Simulation summary

## ordered Cd0.5Hg0.5Se in P3m1, uniaxially strained by -1.2% along [1-100]
PBE results
remark: without LO-TO splitting
highest zone-center phonon: 169 cm⁻¹

## B2Te5 in I4/m
rev-vdW-DF2 results
remark: without LO-TO splitting
highest zone-center phonon: 599 cm⁻¹

## AlGe2TaO6 in P4/mmm
SevenNet-l3i5 (machine-learned potential) results
remark: without LO-TO splitting
highest zone-center phonon: 754 cm⁻¹

## α-NaAlO2 in R-3m
r2SCAN results
remark: without LO-TO splitting
highest zone-center phonon: 682 cm⁻¹

## Sr2ZrPbO6 in Fm-3m
MACE-MPA-0 (machine-learned potential) results
remark: without LO-TO splitting
highest zone-center phonon: 764 cm⁻¹

## ordered Sn0.125Si0.375Ge0.5 in P-43m, ε_biax = -1% in the (001) plane
PBEsol results
remark: without LO-TO splitting
highest zone-center phonon: 390 cm⁻¹

## Au3CdNiSe4 in P-43m
SevenNet-0 (machine-learned potential) results
remark: without LO-TO splitting
highest zone-center phonon: 134 cm⁻¹

## TiO2 in P3221, ε_biax = -0.8% in the (0001) plane
rev-vdW-DF2 results
remark: without LO-TO splitting
highest zone-center phonon: 937 cm⁻¹
expt.: unstrained TiO2 (rutile, P42/mnm): highest zone-centre phonon = 24.78 THz (B2g mode, Raman scattering)

## In2AlP2As in P3m1
PET-OMat-S (machine-learned potential) results
remark: without LO-TO splitting
highest zone-center phonon: 361 cm⁻¹

## CoAl3 in P4/mmm, +2.4% uniaxial strain along [100], other dimensions held
PET-OMat-S (machine-learned potential) results
remark: without LO-TO splitting
highest zone-center phonon: 284 cm⁻¹

## TiPtSi in Pnma, -4.5% biaxial strain in the (001) plane, other dimensions held
PET-MAD-S 1.6 (machine-learned potential) results
remark: without LO-TO splitting
highest zone-center phonon: 500 cm⁻¹

## fluorite CaF2, ε_biax = +1% in the (111) plane
LDA results
remark: without LO-TO splitting
highest zone-center phonon: 336 cm⁻¹
expt.: unstrained CaF2 (fluorite, Fm-3m): highest zone-centre phonon = 320 cm⁻¹ (Raman spectroscopy)